DFT results

Within r²SCAN+rVV10, CrRbBr3 (P21/c) is found to have a volume of 30 Å³ per atom.
Within r²SCAN, BePtLu (P63/mmc) is found to have a volume of 17 Å³ per atom.
Within r²SCAN, IrLiO3 (C2/c) is found to have an energy of formation of -1.2 eV per atom.
rock-salt strontium polonide was studied in HSEsol, where its calculated band gap equals 2.1 eV.
Measurements on Sc2Si2O7 (C2/m) find a Young's modulus of 229 GPa (beta (type C), ceramic, 300 K, nanoindentation). thortveitite-type scandium pyrosilicate was studied in r²SCAN, where its shear modulus equals 78.3 GPa and its Young's modulus equals 204 GPa.
Within r²SCAN, Ni2ZrHf (Amm2) is found to have a net moment of 0.0 μB per atom.
CuSr3Li2P3 (P-62m) was studied in HSE, where its calculated band gap equals 0.9 eV.
Co2Mn2C (P4/mmm) was studied in r²SCAN, where its largest atomic moment equals 3.96 μB, its magnetisation equals 0.89 T, its size of the spin polarisation at Fermi level equals 6 % and its lead of parallel spins over the best other order equals -28 meV per magnetic atom.
Within r²SCAN+rVV10, Be2CaN2 (I4/mcm) is found to have an energy of formation of -1.3 eV per atom.
Ni2CdO4 (I41/a) was studied in r²SCAN+U, where its volume equals 11 Å³ per atom.
Ag2Ir4Tc3Li3 (P-6m2) was studied in r²SCAN, where its density equals 12.41 g/cm³, its cohesive energy equals 4.98 eV/atom and its states at Fermi level equals 0.62 per eV per atom.
Within r²SCAN, Mn4SeS3 (Imm2) is found to have a largest altermagnetic splitting of 0.89 eV, a mean altermagnetic splitting of 0.193 eV and a lead of the best altermagnetic order over the best other of 55.7 meV per magnetic atom.
MnBaCl6 (R-3) was studied in GGA-PBE, where its volume equals 28 Å³ per atom.
Rb (elemental rubidium) (Fddd) was studied in r²SCAN, where its net moment equals 0.0 μB per atom.
Within r²SCAN, ZrNi2Sb (P63/mmc) is found to have a density of 8.68 g/cm³, an energy above competing phases of 29 meV/atom, a cohesive energy of 4.97 eV/atom and a states at Fermi level of 0.71 per eV per atom.
Within r²SCAN, CuRbSe (Cmcm) is found to have a density of 4.12 g/cm³, an energy above competing phases of 60 meV/atom and a cohesive energy of 3.16 eV/atom.
CoBe (Pm-3m) was studied in r²SCAN, where its largest atomic moment equals 0.51 μB, its magnetisation equals 0.31 T, its size of the spin polarisation at Fermi level equals 64 % and its lead of parallel spins over the best other order equals 13.3 meV per magnetic atom.
As measured, CdGa2Se4 (I-4) has a smallest direct gap of 2.5 eV (photoconductivity) and a density of 5.32 g/cm³ (defect chalcopyrite). Within HSE, defect chalcopyrite cadmium selenogallate is found to have a calculated least direct gap of 2.38 eV, a density of 5.11 g/cm³ and an energy above competing phases of -20 meV/atom.
Within r²SCAN+U, by a search for non-collinear orders, delafossite silver chromium dioxide is found to have a net moment with spins free to turn of 0.00 μB per formula unit.
Within r²SCAN, CsKPb2F6 (I-42m) is found to have an energy of formation of -2.7 eV per atom.
Within r²SCAN, Sr4P3 (I-43d) is found to have a density of 3.71 g/cm³, an energy above competing phases of 59 meV/atom, a cohesive energy of 3.69 eV/atom and a states at Fermi level of 0.94 per eV per atom.
Experiment gives GaFe3 (Pm-3m) a volume of 12.45 Å³/atom (diffraction). Within GGA-PBE, D03 GaFe3 (Fm-3m) is found to have a volume of 12 Å³ per atom.
HfSnP2O8 (P1) was studied in GGA-PBE, where its net moment equals 0.0 μB per atom.
Ta2PbCs2O7 (Imm2) was studied in HSE, where its calculated least direct gap equals 4.77 eV.